{"compound": "(010)-oriented CoUGe surface", "space_group": "Pnma", "system": "film 4.3 angstroms in thickness", "method": "PBEsol+SOC", "DOS near EF (about ±0.2 eV) [states/eV per atom]": 1.607, "maximum site-projected spin moment [μB]": 0.581}
{"compound": "NbWO5", "space_group": "P4/nmm", "method": "CHGNet 0.3.0 (machine-learned potential)", "average volume per atom [Å3/atom]": 15.1}
{"compound": "lisiguangite (BiPtCuS3)", "system": "S-site Se (next to 1 Cu and 2 Pt), 1 out of 24", "method": "r2SCAN+SOC", "remark": "doubtful: it includes the strain energy of another functional's geometry", "substitution energy [eV]": 0.34}
{"compound": "VPd7", "space_group": "I4/mmm", "method": "MEAM (force field)", "elastic stiffness c44 [GPa]": 80.97, "ν (Hill average)": 0.374, "longitudinal acoustic velocity (polycrystalline average) [km/s]": 5.014, "polycrystalline transverse sound velocity [km/s]": 2.246, "Debye characteristic temperature from elastic data [K]": 308.6}
{"compound": "NaBa3TaO6", "space_group": "R-3c", "method": "vdW-DF3-opt1", "theoretical max. energy gap near EF [eV]": 3.416, "theoretical electronic gap between occupied and empty levels [eV]": 3.416}
{"compound": "Pb4Se3", "space_group": "C2/m", "method": "HSE", "average volume per atom [Å3/atom]": 29.9}
{"compound": "LaY2Cu2Al7", "space_group": "C2/m", "system": "neutral Al vacancy (7-fold site), 36-atom cell", "method": "r2SCAN+D3(BJ)", "DOS near EF (about ±0.4 eV) [states/eV per atom]": 0.418}
{"compound": "(101)-oriented Pd4RhTi5 surface", "space_group": "P4/mmm", "system": "film 8.4 angstroms in thickness", "method": "r²SCAN", "workfunction [eV]": 3.87}
{"compound": "Sr2Ni4Ga3Sn", "space_group": "C222", "system": "Hg substituting for Ga (4-fold site), 1 in 9", "method": "GGA-PBEsol", "DOS near EF (about ±0.4 eV) [states/eV per atom]": 0.590}
{"compound": "Mg2IrAl3", "space_group": "R-3m", "system": "neutral Mg-on-Al antisite, 24-atom cell, from the pure elements", "method": "PET-MAD-S 1.6 (machine-learned potential)", "defect formation energy [eV]": 0.66}
{"compound": "La2MgSiO6", "space_group": "R-3", "system": "Si-site Ga, 1 out of 4", "method": "DSH", "theoretical max. energy gap near EF [eV]": 5.886, "theoretical electronic gap between occupied and empty levels [eV]": 0.000, "M_tot per cell [μB]": 1, "maximum site-projected spin moment [μB]": 0.065}
{"compound": "ordered In0.75Ga0.25Te", "space_group": "R-3m", "method": "HISS", "theoretical energy band gap [eV]": 0.00}
{"compound": "Y4CNS2", "space_group": "P-3m1", "system": "neutral S-on-N antisite, 32-atom cell, from the pure elements", "method": "GGA-PBEsol", "remark": "doubtful", "defect formation energy [eV]": 0.00}
{"compound": "ZrAuInTe3", "space_group": "P2_1/m", "method": "SevenNet-l3i5 (machine-learned potential)", "remark": "doubtful: it relaxed to a cell whose proportions differ from the given one's by over 8%", "lowest optical-branch frequency at the BZ center (negative for an imaginary mode) [cm-1]": 26.65}
{"compound": "MoV5Si2", "space_group": "P-4m2", "system": "vanadium-site Ti (site 1 of 2), 1 out of 20", "method": "SevenNet-l3i5 (machine-learned potential)", "substitution energy [eV]": -0.42}
{"compound": "AlZn2PdPt2Ti3", "space_group": "Amm2", "method": "r²SCAN", "lattice constant a [Å]": 2.823, "lattice parameter b [Å]": 12.89, "unit cell dimension c [Å]": 7.419}
{"compound": "VTi7Si8", "space_group": "Pmmm", "system": "Ti-site Hf (site 5 of 5), with 7.14% hafnium", "method": "r²SCAN", "DOS near EF (about ±0.4 eV) [states/eV per atom]": 0.588}
{"compound": "CoCu2Al8", "space_group": "C2/m", "system": "(001) surface, 5.0 Å film", "method": "SevenNet-l3i5 (machine-learned potential)", "specific surface energy [J/m^2]": 1.06}
{"compound": "(11-20)-oriented In2Pt4YCa surface", "space_group": "P-6m2", "system": "film 4.5 angstroms in thickness", "method": "GGA-PBEsol", "DOS near EF (about ±0.2 eV) [states/eV per atom]": 0.516}
{"compound": "NiFe2Hf3", "space_group": "P4/mmm", "method": "DFT-LDA", "DOS near EF (about ±0.4 eV) [states/eV per atom]": 0.832}
{"compound": "SnGe3", "space_group": "R-3", "method": "HSE", "remark": "doubtful: it includes the strain energy of another functional's geometry", "ΔEf [eV/atom]": 0.17}
{"compound": "Bi2NiF8", "system": "neutral F vacancy defect (next to 1 Ni) in a sheet, 33-site supercell", "method": "HSE", "remark": "doubtful", "VBM depth below vacuum [eV]": 5.69}
{"compound": "TaScBa2O6", "space_group": "P4/mmm", "method": "HISS", "theoretical max. energy gap near EF [eV]": 5.224, "theoretical electronic gap between occupied and empty levels [eV]": 5.224, "lab value": "TaScBa2O6 (Fm-3m): band gap = 4.66 eV (powder, diffuse reflectance)"}
{"compound": "YCoGe", "space_group": "P4/nmm", "system": "neutral Y vacancy, 24-atom cell, from the pure elements", "method": "r²SCAN", "defect formation energy [eV]": 3.21}